Computed values

Within DFT-r2SCAN, beta-NaFeO2-type magnesium silicon nitride (uniaxially strained by +2.4% along [100]) (remark: without LO-TO splitting) is found to have a highest optical phonon frequency at Γ of 964 cm-1. When unstrained MgSiN2 (wurtzite-derived orthorhombic, Pna21) is measured, the highest zone-centre phonon is 1026 cm⁻¹ (powder, Raman).
rhombohedral Hg₃MgS₂Se₂ [No. 160] was studied in DFT-r2SCAN (remark: without LO-TO splitting), where its highest optical phonon frequency at Γ equals 298 cm-1.
Within PET-OMAD-S+D3(BJ) (machine-learned potential), InGa4P3Sb2 [R3m] (-1.5% biaxial strain in the (0001) plane) (remark: without LO-TO splitting) is found to have a highest optical phonon frequency at Γ of 370 cm-1.
orthorhombic CoHf₂N [No. 63] was studied in DFT-PBEsol (remark: without LO-TO splitting), where its highest optical phonon frequency at Γ equals 507 cm-1.